crystal & symmetry & functional & result & experiment \\
\hline
Li1 Mn1 Ni1 Si1 & F$\bar{4}$3m & r²SCAN & V/N 11.6 Å^3/atom & - \\
Al1 Li1 O2 & P6$_3$mc & HSE & calculated energy gap 8.32 eV & - \\
F5 Mn1 Na2 & P4/mcc & r2SCAN+U & E$_{form}$ -2.83 eV atom⁻¹ & - \\
CuBe2AlSe4 & Pc & r²SCAN & net magnetic moment μ 0.00 μ_B/atom & - \\
Cu1 F6 Fe1 Li1 & P4$_2$nm & GGA-PBEsol & maximum local magnetic moment 3.73 Bohr magnetons; magnetisation μ$_{0M}$ 0.47 T; magnitude of the spin polarisation of the Fermi-level density of states 100 %; energy by which FM order is favored over the best competing order 4 meV per magnetic atom & - \\
Cs2SiTe3O12 & R-3m & r²SCAN & E$_{form}$ -1.59 eV atom⁻¹ & - \\
Cl7 H4 O2 P3 & P1 & r2SCAN+rVV10 & E$_{form}$ -0.86 eV atom⁻¹ & - \\
Ba2 K2 O1 Te2 & I4/mmm & r2SCAN+rVV10 & mass per unit volume 4.43 g/cm3; energy relative to competing phases 78 meV/atom; E$_{coh}$ per atom 3.90 eV atom⁻¹ & - \\
La5 Pb1 Pd2 & I4/mcm & r²SCAN & V/N 30.3 Å^3/atom & - \\
CuCr(SO4)3 & R-3 & r²SCAN & net magnetic moment μ 0.06 μ_B/atom & - \\
Ag1 Ba1 Se3 Y1 & Cmcm & r2SCAN+rVV10 & V/N 26.7 Å^3/atom & volume 26.36 Å³/atom (diffraction) \\
Cr3WO6 & R3 & r2SCAN+U & mass per unit volume 7.04 g/cm3; energy relative to competing phases 83 meV/atom & - \\
Cs2 Ni1 O2 & I4/mmm & r2SCAN+rVV10 & mass per unit volume 4.65 g/cm3; energy relative to competing phases -30 meV/atom; E$_{coh}$ per atom 3.78 eV atom⁻¹ & - \\
B1 La1 Li2 O4 & I$\bar{4}$2m & HSE & calculated energy gap 6.03 eV & - \\
Ge1 Li2 O3 & Cmc2$_1$ & GGA-PBEsol & net magnetic moment μ 0.00 μ_B/atom & - \\
Cs2 I6 Si1 Sn1 & I4/m & HSE & calculated energy gap 0.19 eV & - \\
N2SeS2O2 & P21 & r2SCAN+D4 & mass per unit volume 2.74 g/cm3; energy relative to competing phases 425 meV/atom & - \\
As1 O4 Sb1 & C2/c & r2SCAN+D4 & net magnetic moment μ 0.00 μ_B/atom & - \\
LiSrP & Pnma & LAK & V/N 21.9 Å^3/atom & - \\
orthorhombic CrVO4 & Cmcm & r2SCAN+U & mass per unit volume 4.01 g/cm3; energy relative to competing phases -6 meV/atom & - \\
Na1 Nb1 O6 Te1 & R3 & r²SCAN & E$_{form}$ -1.96 eV atom⁻¹ & - \\
Cl4 Co1 Li2 & Cmmm & PBEsol+DMFT at 600 K, paramagnetic & maximum root-mean-square z component of the instantaneous local moment in DMFT 2.93 Bohr magnetons; maximum single-axis long-lived local moment of the paramagnetic phase from DMFT 2.9 Bohr magnetons; calculated energy gap of the paramagnetic state from dynamical mean-field theory 4.5 eV & - \\
F5 I1 Pb3 & P$\bar{6}$m2 & GGA-PBE & E$_{form}$ -2.00 eV atom⁻¹ & - \\
Al2 Lu12 Ni5 & Imm2 & r²SCAN & maximum local magnetic moment 0.13 Bohr magnetons; magnetisation μ$_{0M}$ 0.03 T; magnitude of the spin polarisation of the Fermi-level density of states 6 %; energy by which FM order is favored over the best competing order 6 meV per magnetic atom & - \\